{"compound": "Cd₃STe₂", "space_group": "Cmc2₁", "system": "on the lattice of Hg3STe2", "method": "SG4", "calculated min. direct gap [eV]": 0.813}
{"compound": "Mg2SeTe", "space_group": "R3m", "method": "evGW0@PBEsol", "calculated min. direct gap [eV]": 3.196}
{"compound": "KIrS2", "space_group": "P63/mmc", "method": "DD-r²SCANH", "calculated min. direct gap [eV]": 2.297}
{"compound": "Ga5PAs2Sb2", "space_group": "Imm2", "method": "HSE06 hybrid DFT", "calculated min. direct gap [eV]": 0.966}
{"compound": "titanium(IV) oxide-II", "space_group": "Pbcn", "system": "-1.5% biaxial strain in the (001) plane", "method": "MVS", "calculated min. direct gap [eV]": 3.095, "experiment": "unstrained TiO2 (anatase, I41/amd): smallest direct gap 3.5 eV"}
{"compound": "Zr3TiS8", "space_group": "R-3m", "system": "at 4 GPa", "method": "r²SCANh", "calculated min. direct gap [eV]": 0.776}
{"compound": "In₂ScYN₄", "space_group": "Pmm2", "system": "-2% uniaxial strain along [001]", "method": "HSE06 hybrid DFT", "calculated min. direct gap [eV]": 2.857}
{"compound": "NbAlPb₂O₆", "space_group": "Fm3̄m", "method": "PBEsol0", "calculated min. direct gap [eV]": 4.918}
{"compound": "AlBAs₂", "space_group": "P4̄m2", "system": "-3% biaxial strain in the (100) plane", "method": "HSE06 hybrid DFT", "calculated min. direct gap [eV]": 0.739}
{"compound": "AlIn₂ScN₄", "space_group": "R3m", "system": "+2% biaxial strain in the (0001) plane", "method": "HSE06 hybrid DFT", "calculated min. direct gap [eV]": 2.731}
{"compound": "ZrGeO4", "space_group": "I41/a", "system": "-0.8% biaxial strain in the (100) plane", "method": "HSE06 hybrid DFT", "calculated min. direct gap [eV]": 5.985, "strain energy E_s [meV atom⁻¹]": 1.656, "mean in-plane stress (negative in compression) [GPa]": -3.229}
{"compound": "CdHg₂Te₃", "space_group": "Imm2", "system": "on the lattice of Hg2ZnTe3", "method": "B1WC", "calculated min. direct gap [eV]": 0.520}
{"compound": "MgCdZnS3", "space_group": "P3m1", "method": "HSEsol", "calculated min. direct gap [eV]": 2.708}
{"compound": "Ga3AlPAs3", "space_group": "P3m1", "system": "+2% biaxial strain in the (0001) plane, other dimensions held", "method": "GGA-PBEsol", "calculated min. direct gap [eV]": 0.588}
{"compound": "rock-salt caesium fluoride", "space_group": "Fm3̄m", "system": "+1.6% uniaxial strain along [001]", "method": "GW (G0W0 from PBE)", "calculated min. direct gap [eV]": 8.546}
{"compound": "AlB₃N₄", "space_group": "P4̄m2", "system": "+1.5% uniaxial strain along [110]", "method": "HSE06 hybrid DFT", "calculated min. direct gap [eV]": 4.804}
{"compound": "IrSbP", "space_group": "P2₁/c", "system": "-1.5% biaxial strain in the (001) plane", "method": "DD-RSH-CAM+SOC", "calculated min. direct gap [eV]": 1.219}
{"compound": "MgCa₅S₆", "space_group": "C2/m", "method": "M06", "calculated min. direct gap [eV]": 5.133}
{"compound": "Hf2SiGeO8", "space_group": "C222", "method": "GW (G0W0 from PBEsol)", "calculated min. direct gap [eV]": 5.525}
{"compound": "PtBaTeO₆", "space_group": "P312", "method": "HSE06 hybrid DFT", "calculated min. direct gap [eV]": 3.940}
{"compound": "ZrSi₄C₅", "space_group": "I4̄", "system": "on the lattice of TiSi4C5", "method": "GGA-PBEsol", "calculated min. direct gap [eV]": 1.968}
{"compound": "In5P2Sb3", "space_group": "I-4m2", "method": "HSE06 hybrid DFT", "calculated min. direct gap [eV]": 0.335}
{"compound": "Zr3S5Se", "space_group": "R3", "method": "DD-PBE0", "calculated min. direct gap [eV]": 1.971}
{"compound": "Cd₂PbSSe₂", "space_group": "P3̄m1", "system": "on the lattice of PbSn2SSe2", "method": "HSE06 hybrid DFT", "calculated min. direct gap [eV]": 1.379}
{"compound": "ZrTi₂Sr₃O₉", "space_group": "P3̄m1", "system": "-2.4% biaxial strain in the (0001) plane", "method": "GW (G0W0 from HSE06)", "calculated min. direct gap [eV]": 4.500}
{"compound": "ZnSnSe₂", "space_group": "R3m", "system": "on the lattice of SnZnS2", "method": "HSE06 hybrid DFT", "calculated min. direct gap [eV]": 1.084}
{"compound": "Au₃Rb₂KCs₃Br₃", "space_group": "Cm", "method": "HSE06 hybrid DFT", "calculated min. direct gap [eV]": 3.419}
{"compound": "CuPS₃", "space_group": "P4₂/mnm", "system": "+3.6% uniaxial strain along [001], other dimensions held", "method": "HSE06 hybrid DFT", "calculated min. direct gap [eV]": 2.425, "experiment": "unstrained CuPS3 (P42/mnm): band gap 2.2 eV (298 K, UV-vis diffuse reflectance)"}
{"compound": "β-tungsten silicide", "system": "+1.6% uniaxial strain along [11-20], other dimensions held", "method": "SCAN", "calculated min. direct gap [eV]": 0.824}
{"compound": "SiO2", "space_group": "P6322", "system": "+2.25% shear strain between [11-20] and [1-100]", "method": "HSE06 hybrid DFT", "calculated min. direct gap [eV]": 7.340, "strain energy E_s [meV atom⁻¹]": 1.236, "shearing stress [GPa]": 1.124, "experiment": "unstrained SiO2 (P42/mnm): optical gap 8.75 eV (single crystal, 290 K, optical absorption threshold)"}
{"compound": "fergusonite yttrium orthoniobate", "method": "GGA-PBEsol", "calculated min. direct gap [eV]": 3.745, "experiment": "optical gap 4.3 eV (luminescence excitation spectrum)"}
{"compound": "Li2BaSnO4", "space_group": "I-42m", "system": "on the lattice of Li2BaGeO4", "method": "GGA-PBEsol", "calculated min. direct gap [eV]": 2.671}